First-principles data

PET-MAD-S 1.6 (machine-learned potential) gives Na₂TiF₆ [P-31m, trigonal] an enthalpy of formation of -3.48 eV/atom.
SevenNet-l3i5 (machine-learned potential) predicts that wurtzite CdO [P63mc] (started as Cmc21) has a mean atomic volume of 17.1 Å³ per atom. Experimentally, CdO (Fm-3m) has a volume of 12.94 Å³/atom (diffraction).